Computed values

At the PBE+D3(BJ) level, As replacing S (next to 3 V) in ScVS₂Se₂ (P3m1, No. 156) (1 out of 8) shows a lattice constant a of 3.373 Å, a lattice constant c of 12.27 Å, a mean distance from the doped site to its 3 nearest neighbours of 2.495 Å and a change in volume per atom of 0.910 %.

At the GGA-PBE level, a thin film exposing the (001) face of iron (Fe) (about 9 Å thick, with copper in place of the outermost iron) shows a mean distance to the nearest neighbour of 2.460 Å, a height between the outermost atoms of 7.686 Å and a distance from a replaced site to the nearest atom of the rest of the film of 2.563 Å.

At the HSE level, tetragonal zirconium silicon telluride (ZrSiTe) (P4/nmm) shows a calculated band gap of 0.00 eV.

At the PBE+D3(BJ) level, tetragonal lithium hydroxide (LiOH) (P4/nmm) shows a calculated smallest direct gap of 4.379 eV.

According to r2SCAN+rVV10, hexagonal TaMoS<sub>4</sub> (P-6m2) has a shear modulus (Hill average) of 33.81 GPa, a Young's modulus (Hill average) of 84.63 GPa, an elastic constant C11 of 216.7 GPa, an elastic constant C12 of 66.82 GPa, an elastic constant C13 of 8.48 GPa and an elastic constant C33 of 51.45 GPa.

At the MACE-MPA-0 (machine-learned potential) level, orthorhombic Y<sub>2</sub>InN<sub>3</sub> (Pmmm) shows a volume of 14.3 Å³/atom.

At the GGA-PBEsol level, hexagonal NaSrAs(10-10) (P-62m) (d<sub>slab</sub> = 20.2 Å) shows an ionization potential of 2.79 eV.

According to LDA, monoclinic AuAl(010) (P2<sub>1</sub>/m) (d<sub>slab</sub> = 5.2 Å) has a work function of 4.53 eV.

According to LDA, a neutral W-on-Nb antisite in hexagonal NbWS<sub>2</sub>Se<sub>2</sub> (P-6m2) (24-site supercell, all Δμ = 0 relative to the elemental phases) (remark: doubtful: it includes the strain energy of another functional's geometry) has a formation energy of 0.71 eV.

According to LDA, hexagonal ScH<sub>2</sub>Cl(11-20) (P6/mmm) (d<sub>slab</sub> = 5.4 Å) has a surface energy of 0.87 J/m2.

According to AM05, a (11-20) slab of trigonal cadmium metaarsenate (CdAs<sub>2</sub>O<sub>6</sub>) (P-31m) (d<sub>slab</sub> = 7.3 Å) has an electron affinity of 5.91 eV.

When bulk CaCl2 (Pnnm) is measured, the band gap is 10.5 eV (single crystal, XPS and quantum yield). According to GGA-PBE, orthorhombic calcium chloride(010) (Pnnm) (d<sub>slab</sub> = 9.6 Å) has a calculated band gap of 5.24 eV.

At the LDA level, the (100) surface of IrPtSi2 (Pmn21) (5.3 Å film) shows a work function of 5.15 eV.

According to GGA-PBE, tetragonal SrAg<sub>2</sub>Sn<sub>2</sub>(100) (I4/mmm) (d<sub>slab</sub> = 9.2 Å) has a calculated band gap of 0.00 eV.

When bulk GeO2 (rutile, P42/mnm) is measured, the band gap is 4.68 eV. At the r2SCAN+D3(BJ) level, a (001) slab of monoclinic germania (GeO<sub>2</sub>) (C2/m) (d<sub>slab</sub> = 6.4 Å) shows a calculated band gap of 2.37 eV.

According to GGA-PBEsol, face-centered cubic titanium(001) (d<sub>slab</sub> = 16.2 Å) has a density of states within about 0.2 eV of the Fermi level of 1.928 states/eV per atom.

At the AM05 level, a neutral Pd vacancy (site 2 of 2) in tetragonal Pd<sub>3</sub>Cu (I4/mmm) (32-site supercell) (remark: doubtful) shows a density of states within about 0.4 eV of the Fermi level of 1.015 states/eV per atom.

Experimentally, bulk PbS0.5Se0.5 (alloy, Fm-3m) has a band gap of 0.33 eV (300 K). At the LDA level, the (11-20) surface of Pb2SSe (R-3m) (4.2 Å film) shows a calculated band gap of 1.48 eV.

At the GGA-PBEsol level, the (10-10) surface of LaNiZn (P-62m) (18.5 Å film) shows a surface energy of 1.30 J/m2.

At the GGA-PBE level, chalcopyrite silver aluminium selenide(110) (d<sub>slab</sub> = 8.5 Å) shows a mean distance to the nearest neighbour of 2.434 Å, a distance between the film's outermost nuclei of 7.504 Å and a shortest distance between two atoms of 2.312 Å.

At the GGA-PBE level, a neutral Cr-on-Si antisite in a sheet of CrSiTe3 (30-atom cell) shows a height between the outermost atoms of 3.496 Å, a mean outward shift of the defect site's first shell of neighbours of -0.071 Å and a largest shift of a host atom of 0.494 Å.

According to GGA-PBE, hexagonal ZrNbN<sub>2</sub>(11-20) (P-6m2) (d<sub>slab</sub> = 7.7 Å) has a density of states within about 0.2 eV of the Fermi level of 0.657 states/eV per atom.

At the GGA-PBEsol level, trigonal ordered Cd<sub>0.5</sub>Hg<sub>0.5</sub>S<sub>0.5</sub>Te<sub>0.5</sub>(11-20) (P3m1) (d<sub>slab</sub> = 6.6 Å) shows a mean distance to the nearest neighbour of 2.552 Å, a distance between the film's outermost nuclei of 4.992 Å and a shortest distance between two atoms of 2.456 Å.

At the GGA-PBEsol level, a (100) slab of monoclinic yttrium tantalate (YTaO<sub>4</sub>) (P2<sub>1</sub>) (d<sub>slab</sub> = 5.1 Å) shows an electron affinity of 3.81 eV.